Computed values

Crystal & Space group & System & measured & Functional & Remark & Result \\
\hline
CuGaBSe4 & I-4 & - & - & DFT-PBE & - & volumetric mass density 5.190 g/cm³; average nearest-neighbor distance ⟨d_NN⟩ 2.192 Å; lattice constant a 5.103 Å; lattice parameter c 11.30 Å; average Se-site bond length (3 nearest neighbors) 2.323 Å \\
Zn4SSe2Te & P3m1, no. 156 & +2.4% biaxial strain in the (0001) plane, other dimensions held & - & revPBE & - & hole effective mass m_h* harmonically averaged over directions 0.281 m0 \\
TiMo & Cmmm, no. 65 & +1% uniaxial strain along [001] & - & EAM (force field) & doubtful: it relaxed to a cell whose proportions differ from the given one's by over 8% & average volume per atom 16.6 Å³ per atom \\
rhombohedral bismuth selenide & - & -0.8% biaxial strain in the (0001) plane & unstrained Bi2Se3 (rhombohedral alpha, R-3m): highest zone-centre phonon = 172 cm⁻¹ (single crystal, Raman spectroscopy) & GFN1-xTB (tight binding) & without LO-TO splitting & highest phonon wavenumber at q = 0 (without LO–TO splitting) 211 cm^-1 \\
CuCd2GaS4 & I-42m, no. 121 & - & - & DFT (r2SCAN) & - & elastic constant C13 61.48 GPa; elastic constant C33 96.71 GPa; elastic constant C44 32.21 GPa; Poisson's ratio (Hill) 0.345; speed of sound (longitudinal, polycrystalline) 4.708 km/s; S-wave velocity of the polycrystalline material 2.290 km/s \\
Sc2Hf3C4P & R3m, no. 160 & - & - & PW91 & - & DOS near E_F (about ±0.2 eV) 0.268 states/eV per atom \\
Sr2TiMnO6 & P4/mmm, no. 123 & - & - & DFT-PBE & not the ground state; doubtful & DOS near E_F (about ±0.2 eV) 0.065 states/eV per atom; spin polarization near the Fermi level 90.82 % \\
HfZrO4 & P-4m2 & -3% biaxial strain in the (100) plane & - & MACE-MPA-0 (machine-learned potential) & - & ΔE vs. the undeformed cell 17.05 meV atom⁻¹; avg. in-plane stress (+ = tension) -8.325 GPa \\